crystal	space group	case	theory	remark	result	experiment
MnNi₃Al₂	No. 123	-1.5% uniaxial strain along [100]	DFT (PBEsol)	-	unit-cell parameter c 8.605 Å; theoretical density 6.724 g/cc; mean nearest-neighbor separation 2.474 Å; distance from aluminum to the closest atom in its first coordination shell 2.469 Å; distance from aluminum to the furthest atom in its first coordination sphere 2.486 Å; average lateral strain 0.633 %	-
Fe₂Mo	No. 194	-1% uniaxial strain along [11-20]	DFT (PBE)	doubtful	unit-cell parameter c 7.811 Å; theoretical density 9.426 g/cc; mean nearest-neighbor separation 2.432 Å; distance from molybdenum to the closest atom in its first coordination shell 2.707 Å; distance from molybdenum to the furthest atom in its first coordination sphere 2.911 Å; average lateral strain 0.277 %	unstrained Fe2Mo (P63/mmc): a = 4.745, c = 7.734 Å (powder)
TiTaCo6	P4/mmm	+2.4% uniaxial strain along [100]	DFT (LDA)	-	unit-cell parameter c 6.975 Å; theoretical density 10.96 g/cc; mean nearest-neighbor separation 2.458 Å; distance from titanium to the closest atom in its first coordination shell 2.445 Å; distance from titanium to the furthest atom in its first coordination sphere 2.516 Å; average lateral strain -0.813 %	-
InAlS₃	No. 194	+1% uniaxial strain along [11-20]	DFT (PBEsol)	-	unit-cell parameter c 15.19 Å; theoretical density 3.863 g/cc; mean nearest-neighbor separation 2.413 Å; distance from sulfur to the closest atom in its first coordination shell 2.272 Å; distance from sulfur to the furthest atom in its first coordination sphere 2.657 Å; average lateral strain -0.384 %	-
Au6InSn	P4/mmm	-	DFT (PBE)	doubtful	unit-cell parameter c 8.525 Å	-
Hf3Zr2N5	R-3m	+1% uniaxial strain along [1-100]	DFT (r2SCAN)	-	unit-cell parameter c 39.36 Å; theoretical density 11.11 g/cc; mean nearest-neighbor separation 2.248 Å; distance from zirconium to the closest atom in its first coordination shell 2.313 Å; distance from zirconium to the furthest atom in its first coordination sphere 2.332 Å; average lateral strain -0.283 %	-
InB2P3	R3	-1% biaxial strain in the (11-20) plane	DFT (PBE)	-	unit-cell parameter c 17.86 Å; theoretical density 3.979 g/cc; mean nearest-neighbor separation 2.071 Å; distance from phosphorus to the closest atom in its first coordination shell 1.923 Å; distance from phosphorus to the furthest atom in its first coordination sphere 2.362 Å; strain perpendicular to the (11-20) plane 0.554 %	-
TaNbRu₆	No. 123	+0.75% biaxial strain in the (100) plane	DFT (PBEsol)	-	unit-cell parameter c 7.736 Å; theoretical density 12.71 g/cc; mean nearest-neighbor separation 2.720 Å; distance from ruthenium to the closest atom in its first coordination shell 2.720 Å; distance from ruthenium to the furthest atom in its first coordination sphere 2.742 Å; strain perpendicular to the (100) plane -0.893 %	-